DFT results

KIrTe2 [P-3m1, No. 164] by GAM (remark: doubtful) -> harmonic average of the effective mass of holes over crystal directions 0.816 m0
C8H7SbO2 [P2_1, No. 4] by HSE06+D3(BJ) (remark: doubtful) -> harmonic average of the effective mass of holes over crystal directions 4.745 m0
Fr3Cs2AgSbP [R3m, No. 160] by PBEsol -> harmonic average of the effective mass of holes over crystal directions 0.709 m0
C6H14F2N2O10Sn2 [P-1], at 2 GPa by r2SCAN+rVV10 (remark: doubtful) -> harmonic average of the effective mass of holes over crystal directions 2.068 m0
Mg2AgAlSe4 [I-42m, No. 121] by r2SCAN -> harmonic average of the effective mass of holes over crystal directions 1.622 m0, shear modulus (VRH average) 17.70 GPa, VRH Young's modulus 47.84 GPa, C11 69.83 GPa, C12 46.76 GPa
potassium hexaiodotellurate(IV) (K2TeI6) [I4/m, No. 87] by r2SCAN -> harmonic average of the effective mass of holes over crystal directions 0.830 m0
Sr4HgPb2 [R-3m, No. 166] by LDA (remark: doubtful: the gap is so narrow that the bands may be inverted) -> harmonic average of the effective mass of holes over crystal directions 0.095 m0
YSc2AlN4 [Cm] by r2SCAN -> harmonic average of the effective mass of holes over crystal directions 0.506 m0, shear modulus (VRH average) 122.5 GPa, VRH Young's modulus 300.2 GPa, polycrystalline Poisson's ratio ν (Hill average) 0.225, longitudinal wave velocity of the polycrystalline aggregate 8.595 km/s
Sn3SiS4Se4 [P2/m], -0.75% biaxial strain in the (100) plane by HLE17 -> harmonic average of the effective mass of holes over crystal directions 0.575 m0
C6H14N8NiO2 [P2_1/c, No. 14] by r2SCAN+rVV10 (remark: doubtful) -> harmonic average of the effective mass of holes over crystal directions 8.097 m0
CaLa2O4 [Fd-3m] by r2SCAN-L -> harmonic average of the effective mass of holes over crystal directions 2.341 m0
C10H12P2O8S2 [P-1, No. 2] by r2SCAN+D3(BJ) -> harmonic average of the effective mass of holes over crystal directions 3.600 m0
SnSc2Se4 [R-3m] by rev-vdW-DF2 -> harmonic average of the effective mass of holes over crystal directions 0.584 m0
C2H9N4Te4P [Cc, No. 9], under an applied pressure of 2.5 GPa by LDA -> harmonic average of the effective mass of holes over crystal directions 0.883 m0
Pb2SSe [R3m, No. 160] by rVV10 -> harmonic average of the effective mass of holes over crystal directions 0.436 m0, shear modulus (VRH average) 13.99 GPa, VRH Young's modulus 37.13 GPa, C11 61.40 GPa, C12 29.96 GPa
Ge5SSe3Te [R3m, No. 160] by PBEsol (remark: doubtful: the gap is so narrow that the bands may be inverted) -> harmonic average of the effective mass of holes over crystal directions 0.257 m0
SrLaFeSnO6 [Pc, No. 7] by r2SCAN+rVV10 (remark: not the ground state; doubtful) -> harmonic average of the effective mass of holes over crystal directions 1.106 m0
cubic perovskite lithium metatantalate by LDA (VWN) (remark: doubtful) -> harmonic average of the effective mass of holes over crystal directions 1.640 m0
AlSn2NbO6 [Amm2, No. 38] by AM05 -> harmonic average of the effective mass of holes over crystal directions 0.508 m0
zirconium trisulphide (ZrS3) [P2_1/m, No. 11], uniaxial strain ε = -0.75% along [001] by SCAN+rVV10 -> harmonic average of the effective mass of holes over crystal directions 0.727 m0; vs expt.: unstrained ZrS3 (P21/m): hole mass 0.87 m_e (along b, nano-ARPES)
NaFeAlH6 [P312, No. 149], (0001) plane strained biaxially by +1.5%, remaining dimensions unchanged by PBEsol (remark: doubtful) -> harmonic average of the effective mass of holes over crystal directions 7.648 m0
IrSF [P3m1, No. 156] by r2SCAN+D3(BJ) -> harmonic average of the effective mass of holes over crystal directions 0.972 m0, shear modulus (VRH average) 39.04 GPa, VRH Young's modulus 97.29 GPa, C11 225.5 GPa, C12 66.61 GPa
LiBaSrO6At [F-43m, No. 216] by r2SCAN -> harmonic average of the effective mass of holes over crystal directions 1.318 m0
KSrSb [P4/nmm, No. 129] by PBEsol (remark: doubtful) -> harmonic average of the effective mass of holes over crystal directions 1.300 m0
AgHgSI [Pmma, No. 51], biaxially strained by +1.6% in the (001) plane by PBEsol (remark: doubtful: it relaxed to a cell whose proportions differ from the given one's by over 8%) -> harmonic average of the effective mass of holes over crystal directions 1.135 m0, strain energy Es 1.397 meV atom⁻¹, average in-plane stress (σxx + σyy)/2 (tensile > 0) 0.518 GPa
Y2NiZnO6 [R-3, No. 148], with the lattice vectors of Y2PdZnO6 by PBEsol -> harmonic average of the effective mass of holes over crystal directions 2.532 m0
LiNbRuGe [F-43m, No. 216] by r2SCAN -> harmonic average of the effective mass of holes over crystal directions 0.581 m0, shear modulus (VRH average) 83.52 GPa, VRH Young's modulus 217.2 GPa, C11 248.7 GPa, C12 147.3 GPa
Lu2OS2 [P2_1/c, No. 14] by r2SCAN -> harmonic average of the effective mass of holes over crystal directions 0.750 m0
MgWN2 [P6_3/mmc, No. 194], (0001) plane strained biaxially by +2%, remaining dimensions unchanged by r2SCAN -> harmonic average of the effective mass of holes over crystal directions 0.366 m0, strain energy Es 18.14 meV atom⁻¹, average in-plane stress (σxx + σyy)/2 (tensile > 0) 14.59 GPa
Ag2ReF6 [P-3m1, No. 164] by AM05 (remark: doubtful) -> harmonic average of the effective mass of holes over crystal directions 5.150 m0
C4H5BrN2O [P-1, No. 2], under an applied pressure of 1 GPa by r2SCAN+D3(BJ) -> harmonic average of the effective mass of holes over crystal directions 2.836 m0
CuAlSe2 [P42/m] by r2SCAN -> harmonic average of the effective mass of holes over crystal directions 0.959 m0, shear modulus (VRH average) 6.93 GPa, VRH Young's modulus 17.72 GPa, C11 19.72 GPa, C12 8.22 GPa